Formula & Symmetry & Case & Method & Remark & Result & observed \\
\hline
ZnCo$_3$C & Pm$\bar{3}$m & spins alternating (111) planes & PBEsol & - & ρ 8.378 g/cc; mean NN distance 2.000 Å & - \\
YInAlN$_3$ & P4mm & at 6 GPa & PBEsol & - & average volume per atom 11.7 A^3/atom & - \\
alpha-cristobalite SiO$_2$ & - & - & PBEsol & doubtful & average volume per atom 14.6 A^3/atom & volume = 14.36 Å³/atom (301 K, diffraction) \\
CsTlCl$_3$ & Fm$\bar{3}$m & -3% biaxial strain in the (001) plane, other dimensions held & PBEsol & - & E$_{strained}$ − E$_{unstrained}$ 12.94 meV per atom; mean in-plane stress (negative in compression) -2.007 GPa & - \\